DFT results

formula	symmetry	case	expt.	functional	remark	highest-frequency Γ mode without LO–TO splitting [cm-1]
B2 nitinol	#221	-	-	SevenNet-l3i5 (machine-learned potential)	without LO-TO splitting	190
Hf2GeO6	#71	-	-	MACE-MPA-0 (machine-learned potential)	without LO-TO splitting	641
InGa2As3 (indium gallium arsenide)	#156	(10-10) plane strained biaxially by +0.8%	-	GFN1-xTB (tight binding)	without LO-TO splitting	241
Sc5InN6 (scandium indium nitride)	#10	-2% axial strain in the [010] direction	-	MACE-MPA-0 (machine-learned potential)	without LO-TO splitting	634
intermetallic Li2InSn	#225	keeping the Li2InPb lattice	-	PBEsol	without LO-TO splitting	275
HfTeF2	P4/mmm	+1% biaxial strain in the (001) plane	-	PET-MAD-S 1.6 (machine-learned potential)	without LO-TO splitting	353
LiAuS (lithium gold sulfide)	#194	-	-	PET-MAD-S 1.6 (machine-learned potential)	without LO-TO splitting	246
NaAgO (sodium silver oxide)	#216	-	-	r2SCAN	doubtful; without LO-TO splitting	222
magnesium telluride (MgTe)	#181	-	-	MACE-MPA-0 (machine-learned potential)	without LO-TO splitting	282
Sr2SnRuO6	I4/m	-	-	SevenNet-l3i5 (machine-learned potential)	without LO-TO splitting	705
intermetallic TiCu	#129	(001) plane strained biaxially by -4.5%	-	EAM (force field)	without LO-TO splitting	283
ordered Sr0.5Ca0.5SnO3	#123	-	-	PBE	without LO-TO splitting	756
CaF2-type cobalt disilicide	-	(111) plane strained biaxially by -2.25%	-	PET-OMAD-S (machine-learned potential)	without LO-TO splitting	361
beta-NiZn	Pm-3m	-	-	r2SCAN	without LO-TO splitting	250
chalcopyrite silver indium selenide	#122	-	highest zone-centre phonon = 219 cm⁻¹ (single crystal, polarised far-infrared reflectivity at room temperature)	MACE-MPA-0 (machine-learned potential)	without LO-TO splitting	189
palladosilicide (palladium silicide)	-	external pressure of 7.5 GPa	-	PET-OMat-S (machine-learned potential)	without LO-TO splitting	376
hafnium nitride (HfN)	#194	-	-	PET-OMat-S (machine-learned potential)	without LO-TO splitting	632
ScInN2	P4/mmm	+3% uniaxial strain along [001], other dimensions held	-	PBEsol	without LO-TO splitting	456
CaHgSnSe3	P-6	-	-	MACE-MPA-0 (machine-learned potential)	without LO-TO splitting	242
SbNbC2	#186	-	-	PET-OMat-S (machine-learned potential)	without LO-TO splitting	685
B3 aluminum antimonide	-	-2.4% [110] uniaxial strain, lateral dimensions fixed	unstrained AlSb (F-43m): highest zone-centre phonon = 319 cm⁻¹ (infrared reststrahlen reflectivity)	r2SCAN	without LO-TO splitting	324
intermetallic W5Ta	#65	-	-	EAM (force field)	without LO-TO splitting	230
CdCl2-type cobalt chloride	#166	-	-	vdW-DF-cx	without LO-TO splitting	276
tungsten diselenide (WSe2)	-	freestanding sheet	-	PET-MAD-S 1.6 (machine-learned potential)	without LO-TO splitting	304
antiperovskite Sc3BPb	-	-	-	PBE	without LO-TO splitting	459
intermetallic AgCuIn4	#97	+2% axial strain in the [001] direction	-	PET-MAD-S 1.6 (machine-learned potential)	without LO-TO splitting	162
ordered AlP0.5Sb0.5	#156	external pressure of 3 GPa	-	LDA	without LO-TO splitting	438
ordered Sc0.75In0.25N	#47	-	-	PBEsol	without LO-TO splitting	595
intermetallic LiPtCd2	#225	keeping the LiPtIn2 lattice	-	PET-OMAD-S (machine-learned potential)	without LO-TO splitting	298
LuAgS2	I41/amd	-1.6% biaxial strain in the (100) plane	-	PET-OMat-S (machine-learned potential)	without LO-TO splitting	314
ordered Hf0.5Zr0.5Se2	#164	strained +3.6% in shear between [1-100] and [11-20]	-	PET-OMAD-S+D3(BJ) (machine-learned potential)	without LO-TO splitting	271
lead bromide (PbBr2)	#136	+1% biaxial strain parallel to (001), zero out-of-plane strain	-	PBEsol	without LO-TO splitting	144